Simulation summary

At the r2SCAN with independent particles and HSE06's gap level, TiO₂ (titanium oxide) (Pbcn, no. 60) shows an Abbe number V_d of 17.4, a spread in the absorption edge across light polarizations of 0.14 eV, an ε_∞ (IPA) of 5.91, a theoretical maximum solar cell efficiency for a film 500 nm thick of 0.0 % and an α(589 nm) of 0.00 per μm. When TiO2 (rutile, P42/mnm) is measured, the electronic permittivity is 7.3 (square of refractive index). According to DFT-r2SCAN, a (021)-oriented surface of V₃N (vanadium nitride) (C222₁, no. 20) has a work function of 3.81 eV. At the DFT-r2SCAN level, a (110)-oriented surface of rutile HfO₂ (P4₂/mnm, no. 136) shows a surface energy of 1.26 J m-2. At the DFT-r2SCAN level, a (213̄0)-oriented surface of AlB2-type Si₂Th shows a work function of 3.89 eV. At the DFT-r2SCAN level, Cu₆Mn₂S₅ (copper manganese sulfide) (Cc, no. 9) (temperature: 300) shows a proportion of heat-carrying phonon scattering due to four-phonon interactions in an r2SCAN BTE calculation at 300 K of 18.1 % and a Λ_50 at 300 K (phonon BTE, r2SCAN) of 20.4 nm. At the r2SCAN+rVV10 level, AlC₃NSi₃ (R3m, no. 160) shows a magnetization M of 0.00 μB per atom. At the DFT-HSE06 level, RaMnO3 (P63/mmc) shows a calculated VBM–CBM gap of 4.05 eV. According to an optimally tuned hybrid (PBE-based, with a spin-orbit correction), MgMoO₆Te (P2₁2₁2, no. 18) has a calculated E_g,dir − E_g,fund (OT hybrid functional) of 0.09 eV. According to DFT-r2SCAN, BCoO₃ (P3̄1c, no. 163) has a shear modulus G of 161 GPa and an E-modulus of 394 GPa. At the r2SCAN+rVV10 level, a (102)-oriented surface of chalcopyrite BCuSe₂ (I4̄2d, no. 122) shows a surface energy of 0.57 J m-2. At the Boltzmann equation in r2SCAN+rVV10, with Cd's mass set to 65.4 level, chalcopyrite CdP₂Sn (I4̄2d, no. 122) (temperature: 300, mass of: Cd, mass: 65.4) shows a relative coherence contribution to the lattice thermal conductivity at 300 K (BTE, r2SCAN, one element's mass changed) of 0.71 %, a 4-phonon to total scattering rate ratio τ_4ph⁻¹/τ_tot⁻¹ for heat-carrying modes with one element's mass rescaled (phonon BTE, r2SCAN, 300 K) of 21.5 %, a mean free path Λ_50 at which the normalized cumulative κ_lat reaches 0.5 (r²SCAN BTE, one element's mass modified, T = 300 K) of 335.7 nm, an a-axis lattice thermal conductivity κ_lat at 300 K with mass substitution on one element (r2SCAN, phonon BTE) of 23.03 W m⁻¹ K⁻¹, a b-direction κ_ph at 300 K from the Peierls–Boltzmann equation at the r²SCAN level, with one element assigned a different atomic mass of 23.03 W m⁻¹ K⁻¹ and a r²SCAN Boltzmann transport lattice thermal conductivity κ_lat along c at 300 K with an artificial mass for one element of 24.71 W m⁻¹ K⁻¹. According to DFT-r2SCAN, the Y-Pa-Ru compound Y₂PaRu₂ (Fdd2, no. 43) has a magnetization M of 0.00 μB per atom. At the Boltzmann equation in the hybrid HSE06 level, AlAsBePo (R3m, no. 160) (temperature: 300) shows an average κ_L at 300 K (HSE06, BTE) of 49.28 W m⁻¹ K⁻¹, a lowest directional lattice thermal conductivity at 300 K from the Boltzmann transport equation with HSE06 of 36.86 W m⁻¹ K⁻¹, an anisotropy factor κ_lat(max)/κ_lat(min) at T = 300 K from the BTE with the HSE06 hybrid functional of 1.51, a mean ratio of phonon linewidth to phonon frequency at 300 K from the Boltzmann equation with HSE06 force constants of 0.30 % and a proportion of lattice thermal conductivity due to interband phonon tunnelling at 300 K (Boltzmann transport, HSE06) of 0.00 %. At the Boltzmann equation in r2SCAN+rVV10 level, Tl₂MgSnTe₄ (thallium magnesium tin telluride) (I4̄2m, no. 121) (temperature: 300) shows a direction-averaged lattice thermal conductivity κ_L at 300 K from dispersion-corrected r2SCAN of 0.36 W m⁻¹ K⁻¹, a κ_lat along the lowest-conductivity axis (T = 300 K, BTE, r²SCAN) of 0.27 W m⁻¹ K⁻¹, a lattice thermal conductivity anisotropy ratio κ_max/κ_min at 300 K (BTE, r2SCAN) of 2.04, a r2SCAN BTE mode-averaged phonon linewidth normalized by frequency at 300 K of 6.94 % and an off-diagonal share of the lattice thermal conductivity at 300 K from r2SCAN Boltzmann transport of 19.92 %. At the DFT-r2SCAN level, a (112)-oriented surface of Sc₃TcC₄ (scandium technetium carbide) (Immm, no. 71) shows a work function of 3.52 eV. According to DFT-r2SCAN, the (112) surface of LiGe (P4/mmm) has a work function of 3.84 eV. According to r2SCAN+rVV10, C29H4 (P-1) has a V/N of 8.2 Å3/atom. According to DFT-PBEsol, NO₁₅W₆ (Pm, no. 6) has a crystallographic density D_x of 7.68 g cm⁻³, an energy relative to competing phases of 36 meV atom⁻¹ and an electronic density of states at the Fermi level N(E_F) of 0.27 per eV per atom. At the DFT-r2SCAN level, VFe₄CoSi₂ (vanadium iron cobalt silicide) (R3m, no. 160) shows a V/N of 11.0 Å3/atom. At the DFT-r2SCAN level, Cd2TeS (R3m) shows a crystallographic density D_x of 5.31 g cm⁻³, an energy relative to competing phases of 54 meV atom⁻¹ and a crystal binding energy relative to isolated atoms of 2.47 eV/atom. At the DFT-r2SCAN level, a (100)-oriented surface of AgO (silver oxide) (Pm3̄n, no. 223) (remark: perhaps lowered by a distortion) shows a surface energy of 0.96 J m-2. At the phonons at Γ and the response to a field (r2SCAN) level, SnWO₄ (tin tungsten oxide) (Pnna, no. 52) shows an effective polar optical phonon energy of 54 meV. At the HSEsol level, CdP2 (Pna21) shows a calculated minimum vertical gap between the valence and conduction bands of 2.39 eV and a crystallographic density D_x of 4.24 g cm⁻³. In the lab, it shows a density of 4.19 g/cm³ (α, single crystal, directly measured density). In the lab, CdP2 (P43212) shows a band gap of 2.06 eV (single crystal, 300 K). At the DFT-r2SCAN level, a (110)-oriented surface of schafarzikite-type O₄Sb₂Zn shows a surface energy of 0.26 J m-2.